Computed values

PBE0@PBE run on GaAl7N8 [P3m1], at 3 GPa finished: calculated band gap = 5.48 eV
HSE06@PBE run on ordered Ga1.5In0.5O3 [Cm, #8], P = 4 GPa finished: calculated Eg^dir = 3.304 eV; vs experiment: Ga1.5In0.5O3 (alloy, monoclinic beta-Ga2O3 type (dominant), C2/m): band gap 4.55 eV (film)
PBEsol run on BGaP2 [R3m, #160], -4.5% (0001) biaxial strain, out-of-plane dimension fixed finished: total energy per atom referenced to zero strain = 56.23 meV per atom, average in-plane stress (σxx + σyy)/2 (tensile > 0) = -13.22 GPa
r²SCAN run on elpasolite (dipotassium sodium hexafluoroaluminate), ε_biax = +1% in the (111) plane finished: mean atomic volume = 13.4 A^3/atom; vs experiment: unstrained K2NaAlF6 (Fm-3m): volume 13.36 Å³/atom (diffraction)
rigid-ion Morse (force field) run on SnSiO4 [P321] finished: lowest q = 0 optical phonon frequency ν_opt (minus sign if imaginary) = -49.27 1/cm
PBEsol run on ordered GaP0.25As0.75 [P-43m, #215] finished: formation energy = -0.33 eV per atom
r²SCAN run on Pb3S2Se [I4/mmm], +1% uniaxial strain along [001] finished: avg. transverse strain εT = -0.106 %
HSE06@PBE run on Ba2HfO6Zr [P4/mmm, #123] finished: calculated band gap = 5.17 eV
PBE run on FeCoMnNi [P4mm] finished: formation energy = -0.02 eV per atom
PBE run on B6Ni21V2 [Fm-3m, #225] finished: length of lattice vector a = 10.43 Å; vs experiment: a = 10.485 Å (Cr23C6 type (tau))
SevenNet-0 (machine-learned potential) run on Al5Co2Ru3 [P2/m, #10] finished: mean atomic volume = 12.9 A^3/atom
PBE run on CdMgTe4Zn2 [Pmm2, #25] finished: length of lattice vector a = 4.493 Å, lattice constant b = 8.975 Å, c = 6.419 Å, D_calc = 4.990 g/cm3, mean nearest-neighbour (NN) spacing = 2.728 Å, distance from cadmium to the closest atom in its first coordination shell = 2.846 Å
SevenNet-0 (machine-learned potential) run on ordered W0.6Mo0.4C [Cm, #8], ε_biax = -0.75% in the (100) plane finished: total energy per atom referenced to zero strain = 2.087 meV per atom, average in-plane stress (σxx + σyy)/2 (tensile > 0) = -4.254 GPa
CHGNet 0.3.0 (machine-learned potential) run on tantalum pentoxide (Ta2O5) [Pmmn, #59], ε_biax = +0.75% in the (010) plane finished: total energy per atom referenced to zero strain = 1.444 meV per atom, average in-plane stress (σxx + σyy)/2 (tensile > 0) = 2.028 GPa
rev-vdW-DF2 run on MoReSe4 [P-6m2, #187], P = 4.5 GPa finished: electronic density of states near the Fermi level (within about 0.2 eV) = 0.513 states/eV per atom
PET-MAD-S 1.6 (machine-learned potential) run on C4NbTa2Ti [R3m, #160], ε_biax = +2% in the (0001) plane finished: total energy per atom referenced to zero strain = 11.29 meV per atom, average in-plane stress (σxx + σyy)/2 (tensile > 0) = 8.291 GPa
PBE+U run on CoZnMn4O8 [F-43m] finished: formation energy = -1.85 eV per atom
PET-OMat-S (machine-learned potential) run on Hf2MnO6Zn [R3, #146] finished: G_Hill = 44.17 GPa, Young's modulus (Voigt–Reuss–Hill average) = 120.3 GPa, elastic stiffness constant C11 = 273.5 GPa, elastic stiffness constant C12 = 144.6 GPa, elastic stiffness constant C13 = 83.47 GPa, elastic stiffness constant C33 = 183.0 GPa
LDA run on B3InN4 [C2/m, #12] (remark: doubtful: it includes the strain energy of another functional's geometry) finished: formation energy = -0.79 eV per atom
SevenNet-0 (machine-learned potential) run on K5NCl2 [P4/mmm] finished: mean atomic volume = 40.2 A^3/atom
PBE run on Cu2La [P6/mmm, #191], P = 1 GPa finished: dilatation ΔV/V = -1.504 %
revPBE run on Sn2CGe [P-4m2], at 6 GPa finished: electronic density of states near the Fermi level (within about 0.2 eV) = 0.145 states/eV per atom
PET-OMAD-S (machine-learned potential) run on cubic strontium titanate, +2.4% (110) biaxial strain, out-of-plane dimension fixed finished: lowest q = 0 optical phonon frequency ν_opt (minus sign if imaginary) = -197.7 1/cm
PBEsol run on MoO6Re [P6/mmm, #191], ε_biax = +1% in the (10-10) plane finished: mean atomic volume = 15.0 A^3/atom
PET-OMat-S+D3(BJ) (machine-learned potential) run on ordered InP0.125As0.875 [R3, #146] finished: bulk modulus = 55 GPa
r²SCAN run on SmLaRh2Pt2 [Imm2], -1.5% biaxial strain in the (001) plane (remark: doubtful: the cells may be in different spin or electronic states, so their differences needn't come from the stated change) finished: electronic density of states near the Fermi level (within about 0.2 eV) = 1.077 states/eV per atom, spin polarisation in the vicinity of the Fermi level = 58.46 %, highest spin magnetic moment among all atomic sites = 5.607 μ_B
PBEsol run on BaNb2O6Sn [P4/mmm, #123], -3% (001) biaxial strain, out-of-plane dimension fixed finished: calculated band gap = 0.00 eV
PBEsol run on B2 cobalt aluminide [Pm-3m, #221] finished: mean atomic volume = 11.2 A^3/atom
r²SCAN run on Ag2O4PbSi [P-3m1, #164], P = 4 GPa finished: electronic density of states near the Fermi level (within about 0.2 eV) = 0.140 states/eV per atom
mBJ run on SnZr3O8 [Amm2], on the lattice of CeZr3O8 finished: calculated Eg^dir = 4.380 eV
PET-OMat-S (machine-learned potential) run on AsFe2I [P-6m2, #187] (remark: without LO-TO splitting) finished: top zone-centre optical mode = 279 1/cm
MACE-MPA-0 (machine-learned potential) run on Cd3Ga2O8Sn [Cm, #8] finished: bulk modulus = 131 GPa